{"formula": "D022 TaAl3", "sg": "I4/mmm, no. 139", "xc": "HSE", "formation energy from the elements [eV atom⁻¹]": -0.40, "experiment": "formation enthalpy -95.3 kJ/mol (298 K, Knudsen effusion mass spectrometry)"}
{"formula": "α-Ta2C", "sg": "P-3m1, no. 164", "xc": "GGA-PBEsol", "formation energy from the elements [eV atom⁻¹]": -0.66, "experiment": "formation enthalpy -210 kJ/mol (298.15 K)"}
{"formula": "Na2Ti2Sb2O", "sg": "I4/mmm, no. 139", "xc": "revPBE+D3", "formation energy from the elements [eV atom⁻¹]": -1.09}
{"formula": "K3SbS4", "sg": "Cmc21", "xc": "vdW-DF-cx", "formation energy from the elements [eV atom⁻¹]": -0.95}
{"formula": "PbCuAsS3", "sg": "Pmn21, no. 31", "xc": "revTPSS", "formation energy from the elements [eV atom⁻¹]": -0.28}
{"formula": "Ca2MgSi2O7", "sg": "P-421m", "xc": "BEEF-vdW", "formation energy from the elements [eV atom⁻¹]": -3.02, "experiment": "formation enthalpy -3864.8 kJ/mol (akermanite, 298.15 K)"}
{"formula": "K3GdF6", "sg": "P21/c, no. 14", "xc": "optB88-vdW", "formation energy from the elements [eV atom⁻¹]": -3.50}
{"formula": "Zr3Al", "sg": "Pm-3m, no. 221", "xc": "LDA", "formation energy from the elements [eV atom⁻¹]": -0.32}
{"formula": "LiSn2As2", "sg": "R-3m", "xc": "B3LYP", "formation energy from the elements [eV atom⁻¹]": -0.22}
{"formula": "SrGeO3", "sg": "Pm-3m, no. 221", "xc": "revPBE", "formation energy from the elements [eV atom⁻¹]": -1.97}
{"formula": "C15 YRh2", "xc": "MACE-MPA-0 (a learned potential that was trained on PBE), at its own relaxed structure and not DFT's", "formation energy from the elements [eV atom⁻¹]": -0.74, "experiment": "formation enthalpy -196 kJ/mol (by direct-synthesis calorimetry)"}
{"formula": "B2 ZrCo", "sg": "Pm-3m", "xc": "GGA-PBEsol", "formation energy from the elements [eV atom⁻¹]": -0.30, "experiment": "formation enthalpy -71.6 kJ/mol (298 K, direct synthesis calorimetry)"}
{"formula": "NbMn2", "sg": "P63/mmc", "xc": "r2SCAN+D3", "formation energy from the elements [eV atom⁻¹]": -0.06, "experiment": "formation enthalpy -45.2 kJ/mol (at 298 K, by drop calorimetry)"}
{"formula": "Cs2HgSn3Se8", "sg": "P212121, no. 19", "xc": "BEEF-vdW", "formation energy from the elements [eV atom⁻¹]": -0.62}
{"formula": "Eu3S4", "sg": "I-43d, no. 220", "xc": "GGA-PBEsol", "formation energy from the elements [eV atom⁻¹]": -2.06}
{"formula": "CdSb-type ZnSb", "xc": "HSEsol", "formation energy from the elements [eV atom⁻¹]": -0.08, "experiment": "formation enthalpy -4.552 kcal/mol (298 K)"}
{"formula": "YAg2", "sg": "I4/mmm", "xc": "PBE0", "formation energy from the elements [eV atom⁻¹]": -0.33, "experiment": "formation enthalpy -79.8 kJ/mol, or -0.2757 eV/atom (high-temperature direct synthesis calorimetry)"}
{"formula": "TmAu2", "sg": "I4/mmm, no. 139", "xc": "rVV10", "formation energy from the elements [eV atom⁻¹]": -0.90}
{"formula": "olivine-type Mg2GeSe4", "xc": "LAK", "formation energy from the elements [eV atom⁻¹]": -0.92}
{"formula": "rocksalt CsH", "xc": "rev-vdW-DF2", "formation energy from the elements [eV atom⁻¹]": -0.25, "experiment": "formation enthalpy -54.19 kJ/mol (powder, 298.15 K, National Bureau of Standards evaluation of thermochemical measurements)"}
{"formula": "VMoO5", "sg": "P4/n, no. 85", "xc": "PBE+U", "formation energy from the elements [eV atom⁻¹]": -2.19}
{"formula": "monoclinic ZrO2", "xc": "rev-vdW-DF2", "formation energy from the elements [eV atom⁻¹]": -3.63, "experiment": "formation enthalpy -1100 kJ/mol (monoclinic, 298 K)"}
{"formula": "Ba3Sr2Ti5O15", "sg": "C2/m, no. 12", "xc": "LAK", "formation energy from the elements [eV atom⁻¹]": -3.41}
{"formula": "Sr4V2O4(Se2O5)(SeO3)4", "sg": "Fdd2, no. 43", "xc": "HSE06+D3", "formation energy from the elements [eV atom⁻¹]": -1.85}
{"formula": "Li3BO3", "sg": "P21/c, no. 14", "xc": "GGA-PBE", "formation energy from the elements [eV atom⁻¹]": -2.26}
{"formula": "Rb2AgVS4", "sg": "Fddd, no. 70", "xc": "vdW-DF2", "formation energy from the elements [eV atom⁻¹]": -1.13}
{"formula": "alpha-P4S3", "sg": "Pnma", "xc": "vdW-DF3-opt2", "formation energy from the elements [eV atom⁻¹]": -0.13, "experiment": "formation enthalpy -224.6 kJ/mol (298 K)"}
{"formula": "Zn2Te3O8", "sg": "C2/c", "xc": "HSE06, corrected for spin-orbit coupling", "formation energy from the elements [eV atom⁻¹]": -1.16, "experiment": "formation enthalpy -1722 kJ/mol (powder, 298.15 K, acid-solution calorimetry in 5 N HCl)"}
{"formula": "cubic perovskite KZnF3", "xc": "rVV10", "formation energy from the elements [eV atom⁻¹]": -2.71}
{"formula": "BaGa4Se7", "sg": "Pc, no. 7", "xc": "r2SCAN+D4", "formation energy from the elements [eV atom⁻¹]": -1.03}
{"formula": "LaAgSb2", "sg": "P4/nmm, no. 129", "xc": "r²SCAN", "formation energy from the elements [eV atom⁻¹]": -0.85}
{"formula": "AsSeI", "sg": "P21/c, no. 14", "xc": "B3LYP", "remark": "it relaxed far from the starting structure", "formation energy from the elements [eV atom⁻¹]": -0.17}